First-principles data

- V₄IrAu (P4/mmm, tetragonal): PBEsol volumetric mass density 11.88 g/cc, average distance from each atom to its closest neighbor 2.563 angstrom, unit cell dimension a 3.020 angstrom, lattice parameter c 9.088 angstrom, average first-shell bond length around the V site 2.738 angstrom
- Cu₂ZnSiS₄ (Pc, monoclinic), +2% [100] uniaxial strain: HSE06 V/N 18.5 Å3/atom; vs experiment: unstrained Cu2ZnSiS4 (Pmn21): volume 18.26 Å³/atom (296 K, diffraction)
- Ni₃Sn₂Pb (R32, rhombohedral): N12 ΔHf -0.22 eV per atom
- Ti₃GaC (Cmcm, orthorhombic), -2.4% [001] uniaxial strain: PBEsol DOS near EF (about ±0.2 eV) 0.688 states/eV per atom, elastic strain energy 7.791 meV per atom, uniaxial stress σ (positive in tension) -7.657 GPa
- KPt₂Se₃ (R-3m, rhombohedral): PET-OMAD-S (machine-learned potential) V/N 25.4 Å3/atom
- BiVO₄ (C2, monoclinic): r2SCAN+SOC V/N 15.7 Å3/atom; vs experiment: BiVO4 (Pbcn): volume 13.51 Å³/atom (diffraction)
- Ta5MoN6 (P-6): LDA (remark: doubtful: it includes the strain energy of another functional's geometry) ΔHf -1.42 eV per atom
- VGaFe₂ (P4/mmm, tetragonal): SevenNet-l3i5 (machine-learned potential) G_VRH 44.58 GPa, VRH Young's modulus 124.1 GPa, elastic stiffness coefficient c11 298.1 GPa, elastic stiffness coefficient c12 103.9 GPa, elastic stiffness coefficient c13 175.6 GPa, elastic stiffness coefficient c33 214.4 GPa
- half-Heusler NbIrGe (F-43m, cubic), +3% [111] uniaxial strain: r²SCAN elastic strain energy 12.40 meV per atom, uniaxial stress σ (positive in tension) 7.426 GPa
- NbRu₃Si₂ (P4/mmm, tetragonal): PBEsol (ρλ)_ab 6.718 10⁻¹⁶ Ω m², out-of-plane (c-axis) ρλ product 35.85 10⁻¹⁶ Ω m², Poisson's ratio (Voigt–Reuss–Hill average) 0.334, longitudinal acoustic velocity (polycrystalline average) 6.550 km s⁻¹, vt (polycrystal) 3.269 km s⁻¹, Debye temperature derived from elastic moduli 460.7 K
- Ti₂SiC (P4/mmm, tetragonal), -1% [100] uniaxial strain: LDA DOS near EF (about ±0.2 eV) 0.206 states/eV per atom, average electron speed at the Fermi level 3.394 10⁵ m/s, elastic strain energy 0.921 meV per atom, uniaxial stress σ (positive in tension) -2.316 GPa
- In₄BSb₅ (R3m, rhombohedral): r²SCAN DOS near EF (about ±0.2 eV) 0.072 states/eV per atom, G_VRH 21.31 GPa, VRH Young's modulus 55.63 GPa, elastic stiffness coefficient c11 71.78 GPa, elastic stiffness coefficient c12 36.35 GPa, elastic stiffness coefficient c13 28.23 GPa
- Fe2NiSi (Imm2): HSE12 DOS near EF (about ±0.4 eV) 0.121 states/eV per atom, spin polarization near the Fermi level 84.74 %, largest local magnetic moment (spin contribution) 3.301 μ_B
- MoAl (P4/mmm, tetragonal): HSEsol DOS near EF (about ±0.2 eV) 0.485 states/eV per atom, average electron speed at the Fermi level 8.353 10⁵ m/s
- CV₂ (P-3m1, trigonal), +1% [0001] uniaxial strain: HSE12 lowest Γ-point phonon frequency excluding acoustic modes (imaginary reported as negative) 191.3 1/cm
- CdO (I4/m, tetragonal), +3.6% [100] uniaxial strain: DD-r2SCANH theoretical VBM–CBM gap 2.08 eV; vs experiment: unstrained CdO (Fm-3m): optical gap 2.3 eV